formula & space group & system & measured & method & remark & V/N [Å3/atom] \\
\hline
Pb₅Se₂Te₃ & R3m, no. 160 & - & - & PET-MAD-S 1.6 (machine-learned potential) & doubtful: it relaxed to a cell whose proportions differ from the given one's by over 8% & 43.2 \\
LaB₆ & Pm3̄m, no. 221 & - & volume 10.26 Å³/atom (diffraction) & PBEsol & - & 10.1 \\
Hf₂Ru₂AsP & P6̄, no. 174 & ε_biax = -2% in the (0001) plane & - & SevenNet-0 (machine-learned potential) & - & 15.7 \\
double perovskite Cs₂AgInBr₆ & Fm3̄m, no. 225 & - & - & r2SCAN & - & 33.9 \\
rock-salt ZrN & Fm3̄m, no. 225 & ε_biax = +1% in the (001) plane & unstrained ZrN (Fm-3m): volume 11.99 Å³/atom (diffraction) & r2SCAN & - & 12.3 \\
SnSSe & R3m, no. 160 & - & - & PBE+D3(BJ) & - & 22.6 \\
CoNiSi₄ & R3̄m, no. 166 & - & - & PBE & - & 13.0 \\
Li₈S₃O & Pm3̄m, no. 221 & - & - & MACE-MPA-0 (machine-learned potential) & - & 13.6 \\
TmAg2In & Fm-3m & - & volume 20.24 Å³/atom (diffraction) & r2SCAN & - & 21.0 \\
Mg₄CdZnAs₄ & Pm, no. 6 & ε_biax = -1% in the (100) plane & - & PET-OMat-S+D3(BJ) (machine-learned potential) & - & 20.1 \\
Au₂Nb₃S₆Te & P6̄2m, no. 189 & - & - & PBEsol & - & 18.5 \\
Zn7Se2Te5 & R3m & - & - & PBE & - & 27.8 \\
γ-CuI & F-43m & - & volume 29.08 Å³/atom (diffraction) & LDA & - & 26.0 \\
Sn₂Pb₃SSe₄ & Cm, no. 8 & - & - & LDA & - & 26.7 \\
YScTi₂O₆ & P3̄m1, no. 164 & - & - & PBEsol & - & 11.9 \\
Ni2AsBr & P-4m2 & +3.6% uniaxial strain along [100] & - & PBEsol & - & 18.2 \\
Co₂GeSi & P2₁, no. 4 & ε_biax = -0.8% in the (100) plane & - & PET-OMAD-S (machine-learned potential) & - & 11.1 \\
luzonite AlGa3As4 & P-43m & - & - & vdW-DF-C09 & - & 23.4 \\
argutite (GeO₂) & - & -1.2% axial strain in the [001] direction & unstrained GeO2 (P42/mnm): volume 9.20 Å³/atom (diffraction) & rigid-ion Morse (force field) & - & 9.4 \\
Al₂PSb & R3m, no. 160 & - & - & PBE+D3(BJ) & - & 24.4 \\
TaNbS5 & I4mm & - & - & PBE & - & 34.5 \\
orthorhombic tridymite (SiO2) & C2221 & -2% biaxial strain in the (001) plane & unstrained SiO2 (C2221): volume 15.08 Å³/atom (diffraction) & PBE & - & 15.1 \\
TaNbW₂Mo₂ & Amm2, no. 38 & - & - & PBEsol & - & 16.1 \\
CdHg₄S₅ & R3m, no. 160 & - & - & PBE & - & 27.0 \\
Sc₂AlN₃ & Immm, no. 71 & - & - & LDA & - & 10.0 \\
rutile TiO₂ & - & +1% axial strain in the [001] direction & unstrained TiO2 (P42/mnm): volume 10.40 Å³/atom (diffraction) & PBEsol & - & 10.4 \\
CuNi₃Zn₄ & I4/mmm, no. 139 & - & - & PET-OMat-S (machine-learned potential) & - & 12.2 \\
LuAuAl & F4̄3m, no. 216 & - & - & PBEsol & - & 22.2 \\
ScBAs₂ & P3m1, no. 156 & - & - & PBEsol & - & 17.9 \\
VSnTe₄ & P3m1, no. 156 & - & - & PBE+D3(BJ) & - & 27.7 \\
CsKTeCl₆ & F4̄3m, no. 216 & ε_biax = +1.5% in the (111) plane & - & PBE & - & 33.4 \\
kesterite-type Cu₂ZnSnSe₄ & - & -1% axial strain in the [110] direction & unstrained Cu2ZnSnSe4 (I-42m): volume 22.93 Å³/atom (diffraction) & PET-OMAD-S (machine-learned potential) & - & 22.5 \\